tetragonal SiS$_2$ (I$\bar{4}$2d, tetragonal) (under uniaxial strain of +1% in the [100] direction) was studied in GGA-PBEsol, where its V/N equals 21.8 A^3/atom. Experimentally, unstrained SiS2 (I-42d) has a volume of 21.34 Å³/atom (diffraction).
Within N12, Cd$_3$BeS$_4$ (I$\bar{4}$2m, tetragonal) is found to have a V/N of 21.4 A^3/atom.
Ag$_2$TlNaTe$_2$ (P$\bar{3}$m1, trigonal) was studied in GGA-PBEsol (remark: doubtful: the gap is so narrow that the bands may be inverted), where its directionally averaged hole effective mass (harmonic mean) equals 0.673 m_e.
Al4GeSiO10 (Amm2) was studied in r²SCAN, where its V/N equals 9.5 A^3/atom.